## GaIn2As3 in P-4m2
HSE06 results
density: 5.460 g/cm³
mean distance to the nearest neighbour: 2.564 Å
lattice constant a: 4.214 Å
lattice constant c: 17.95 Å
mean distance from the As site to its 4 nearest neighbours: 2.585 Å

## Sc2KI6 in P-31m
r2SCAN results
density: 3.873 g/cm³
mean distance to the nearest neighbour: 3.000 Å
lattice constant a: 7.446 Å
lattice constant c: 7.952 Å
mean distance from the I site to its 2 nearest neighbours: 2.936 Å

## ZnCuPt2 in Pmmm
PBEsol results
density: 15.83 g/cm³
mean distance to the nearest neighbour: 2.631 Å
lattice constant a: 2.798 Å
lattice constant b: 3.483 Å
lattice constant c: 5.586 Å
shortest distance from Pt to another atom: 2.627 Å

## CsPO2 in P3121
r2SCAN results
density: 3.498 g/cm³
mean distance to the nearest neighbour: 1.917 Å
lattice constant a: 6.340 Å
lattice constant c: 8.015 Å
mean distance from the P site to its 2 nearest neighbours: 1.508 Å

## Pb4Ni3Pt2 in P3m1
r2SCAN results
density: 13.54 g/cm³
mean distance to the nearest neighbour: 2.637 Å
lattice constant a: 4.327 Å
lattice constant c: 10.55 Å
mean distance from the Pb site to its first shell of neighbours: 2.787 Å

## AlRhU in P-62m
PBEsol results
density: 11.37 g/cm³
mean distance to the nearest neighbour: 2.694 Å
lattice constant a: 6.709 Å
lattice constant c: 4.135 Å
mean distance from the Al site to its 4 nearest neighbours: 2.615 Å
lab value: a = 6.965 Å

## Pd2Cu7 in P-31m
r2SCAN results
density: 9.788 g/cm³
mean distance to the nearest neighbour: 2.536 Å
lattice constant a: 4.529 Å
lattice constant c: 6.280 Å
mean distance from the Cu site to its 12 nearest neighbours: 2.592 Å

## SnReF6 in R-3
PBEsol results
density: 5.154 g/cm³
mean distance to the nearest neighbour: 2.012 Å
lattice constant a: 5.507 Å
lattice constant c: 15.42 Å
mean distance from the Sn site to its 6 nearest neighbours: 2.383 Å

## Al3In4Sb4As3 in Imm2
r2SCAN results
density: 4.991 g/cm³
mean distance to the nearest neighbour: 2.656 Å
lattice constant a: 4.383 Å
lattice constant b: 4.396 Å
lattice constant c: 43.24 Å
mean distance from the In site to its 4 nearest neighbours: 2.711 Å

## In5N3As2 in R3m
r2SCAN results
density: 6.315 g/cm³
mean distance to the nearest neighbour: 2.286 Å
lattice constant a: 3.810 Å
lattice constant c: 48.07 Å
mean distance from the As site to its 4 nearest neighbours: 2.554 Å

## ZnCe3N in P4/mmm
PBEsol results
density: 8.187 g/cm³
mean distance to the nearest neighbour: 2.477 Å
lattice constant a: 3.608 Å
lattice constant c: 7.788 Å
mean distance from the Ce site to its first shell of neighbours: 2.457 Å

## PdMoWV in P4/nmm
r2SCAN results
density: 12.13 g/cm³
mean distance to the nearest neighbour: 2.666 Å

## Sc3As2Se in C2/m, C2/m-ordered
r2SCAN results
density: 4.897 g/cm³
mean distance to the nearest neighbour: 2.713 Å
lattice constant a: 6.712 Å
lattice constant b: 11.61 Å
lattice constant c: 6.713 Å
β of the conventional cell: 109.5 °

## Ca3MgZn3 in Imm2
r2SCAN results
density: 3.116 g/cm³
mean distance to the nearest neighbour: 2.873 Å
lattice constant a: 4.025 Å
lattice constant b: 4.463 Å
lattice constant c: 20.21 Å
mean distance from the Mg site to its 3 nearest neighbours: 2.761 Å

## Pd4Nb3 in I4/mmm
r2SCAN results
density: 10.25 g/cm³
mean distance to the nearest neighbour: 2.723 Å
lattice constant a: 3.335 Å
lattice constant c: 20.51 Å
mean distance from the Pd site to its first shell of neighbours: 2.885 Å

## LuS2 in P21/c
PBEsol results
density: 7.208 g/cm³
mean distance to the nearest neighbour: 2.520 Å
lattice constant a: 7.690 Å
lattice constant b: 3.764 Å
lattice constant c: 7.612 Å
β of the conventional cell: 90.04 °